QSGW with the vertex predicts that KYTe2 (space group R-3m) has a bandgap Eg (QSGW + vertex) of 2.62 eV and a vertex-corrected QSGW direct band gap of 3.62 eV.
r2SCAN predicts that SnPdLi2 (space group No. 216) has a mass density of 6.24 g/cm^3, an energy above the convex hull of competing phases of -28 meV/atom, a cohesive energy (E_coh) of 3.22 eV/atom and an electronic DOS g(EF) of 0.33 per eV per atom.
r2SCAN predicts that the (11-1) surface of Cu5Mo4O12 (space group C2/m) has a surface formation energy of 0.8 J/m^2.
G0W0 with spin-orbit coupling gives Ba3SnTe5 (space group I4/mcm) a theoretical band gap of 0.9 eV.
r2SCAN predicts that PtRb2TeO5 (space group No. 11) has a formation energy per atom of -1.2 eV/atom.
r2SCAN predicts that zirconium silicon selenide (space group No. 129) has a mean atomic volume of 19 Å³/atom. As measured, it has a volume of 18.30 Å³/atom (diffraction).
r2SCAN predicts that a (010)-oriented Zr3O3N2 surface (space group No. 5) has a surface formation energy of 1.2 J/m^2.
the study of a defect (r2SCAN, against HSE06's band edges) predicts that a H_i center in BeTm2O4 (space group No. 62) has an E_f(defect) at EF = (EV + EC)/2 for the most favorable chemical potentials of 0.81 eV.
r2SCAN+rVV10 gives scandium oxyfluoride (space group No. 166) a magnetic moment per atom of 0.0 μ_B/atom.
r2SCAN+rVV10 predicts that In4CdP4Se (space group No. 160) has a magnetic moment per atom of 0.0 μ_B/atom.
r2SCAN predicts that chantalite (CaAl2SiO8H4) has a single-particle level of the hole polaron measured from the VBM of 2.43 eV and an EST (hole) of 0.99 eV.
r2SCAN predicts that Ga3ScO6 (space group No. 148) has a formation energy per atom of -2.5 eV/atom.
HSE06 gives wurtzite boron arsenide (space group No. 186) a theoretical minimum direct band gap of 3.02 eV and a theoretical electronic band gap Eg with SOC included of 1.69 eV. As measured, BAs (zinc blende, F-43m) has a smallest direct gap of 4.12 eV (300 K, spectroscopic ellipsometry). As measured, BAs (zincblende, F-43m) has a band gap of 1.82 eV.
r2SCAN+rVV10 predicts that In2Zr2Na2N (space group No. 164) has a bulk modulus B0 of 48 GPa.
r2SCAN gives body-centered cubic molybdenum a formation energy per atom of 0.0 eV/atom.
r2SCAN+rVV10 predicts that BaZn4S5 (space group P213) has a formation energy per atom of -1.2 eV/atom.
r2SCAN gives Rh2NiTi (space group No. 194) a formation energy per atom of -0.6 eV/atom.
PBEsol gives Zr2CdN (space group P63/mmc) a mean atomic volume of 17 Å³/atom.
HSE06 predicts that silver trifluoride (space group No. 15) has a theoretical minimum direct band gap of 2.11 eV and a theoretical electronic band gap Eg with SOC included of 1.90 eV.
r2SCAN+rVV10 gives the (11-20) surface of SrCaHf2O6 (space group R3) a surface formation energy of 1.6 J/m^2.
HSE06 predicts that V5MnNa18Cl36 (space group No. 2) (remark: the magnetic order is undecided) has a maximum local magnetic moment of 3.74 Bohr magnetons, a spontaneous magnetization of 0.12 T and a FM stabilisation energy against the most favourable competing order of 1 meV per magnetic atom.
r2SCAN predicts that a (311)-oriented WTa7Ge16 surface (space group No. 16) has a surface formation energy of 1.2 J/m^2.
r2SCAN+rVV10 predicts that Zr2Te7 (space group P-31m) has a magnetic moment per atom of 0.0 μ_B/atom.
r2SCAN gives Bi2Na3O6 (space group No. 5) (element: O, face: (1 0 -2)) a formation energy of a surface O vacancy of 0.03 eV.